1. orthorhombic BWO (space group No. 29), geometry optimized with r2SCAN: r²SCAN with spin-orbit coupling theoretical energy band gap 2.50 eV
2. C15 LuFe$_2$: PBE+D3 spin moment per Lu atom 0.23 μ_B, spin moment per Fe atom 1.72 μ_B; vs measured: ordered moment = 1.7 μB (for Fe, by neutron diffraction)
3. AgAuTe4 (space group P2/c): r²SCANh elastic stiffness coefficient c$_{33}$ 78.7 GPa, elastic stiffness coefficient c$_{44}$ 15.5 GPa, elastic stiffness coefficient c$_{66}$ 24.0 GPa
4. Be2C (space group Fm-3m): r2SCAN rigidity modulus μ of the isotropic aggregate 243 GPa, tensile modulus (isotropic) 523 GPa, ν (polycrystalline) 0.0784, elastic stiffness coefficient c$_{11}$ 606 GPa, elastic stiffness coefficient c$_{12}$ 7.5 GPa, elastic stiffness coefficient c$_{13}$ 7.5 GPa; vs measured: Young's modulus = 313.81 GPa (293 K), Poisson's ratio = 0.1 (ceramic, 298 K, hot pressed, 92% dense, 90-96% pure)
5. hcp ruthenium metal: BEEF-vdW rigidity modulus μ of the isotropic aggregate 188 GPa, tensile modulus (isotropic) 466 GPa, ν (polycrystalline) 0.237, elastic stiffness coefficient c$_{11}$ 542 GPa, elastic stiffness coefficient c$_{12}$ 171 GPa, elastic stiffness coefficient c$_{13}$ 157 GPa; vs measured: shear modulus = 173 GPa (hcp), Young's modulus = 413.7 GPa (polycrystal, 293 K), Poisson's ratio = 0.25 (hcp, 298 K, annealed), C11 = 562.6 GPa (hcp, single crystal, 298 K), C12 = 187.4 GPa (hexagonal, single crystal, 293 K, ultrasonic), C13 = 168 GPa (hexagonal, single crystal, 298 K)
6. hexagonal manganese monoarsenide: HSE06+D3 cell parameter a 3.748 Å, c-axis lattice parameter 5.850 Å; vs measured: a = 3.724, c = 5.706 Å (α, NiAs type)
7. hexagonal Hg$_3$AsS$_4$Cl (space group No. 186): r²SCAN, corrected for spin-orbit coupling heat of formation -0.33 eV per atom
8. sillenite Bi$_{12}$GeO$_{20}$, geometry optimized with r2SCAN: G0W0 from r²SCAN theoretical smallest valence-to-conduction band separation at the same k-point 4.17 eV
9. hexagonal La$_5$Ge$_3$ (space group No. 193): LDA cell parameter a 8.873 Å, c-axis lattice parameter 6.625 Å; vs measured: a = 8.958, c = 6.795 Å (Mn5Si3 type, x-ray diffraction)
10. rhombohedral chromium(III) sulphate (space group No. 148): SCAN heat of formation -1.79 eV per atom; vs measured: formation enthalpy = -695.7 kcal/mol, or -1.775 eV/atom (298 K)
11. Ca3Cr2Si3O12 (space group Ia-3d): BEEF-vdW heat of formation -2.81 eV per atom; vs measured: formation enthalpy = -6034.6 kJ/mol (uvarovite, 298 K)
12. alpha-TiPd: rev-vdW-DF2 net spin moment 0.00 Bohr magnetons per atom
13. defect pyrochlore silver metaantimonate: LAK cell parameter a 10.387 Å; vs measured: a = 10.32 Å (pyrochlore type, X-ray powder diffraction)
14. orthorhombic KV$_4$O$_{10}$ (space group No. 63): optB88-vdW spin moment per V atom 0.20 μ_B
15. SmCrO3 (space group Pnma): PBE0 Θ$_D$ 558 K
16. H3PO4 (space group P21/c): HSEsol theoretical energy band gap 7.94 eV